Computed values

1. fluorite-type BaBr2: DFT-PBEsol volume 37 Å3/atom; vs experiment: BaBr2 (Pnma): volume 33.90 Å³/atom (diffraction)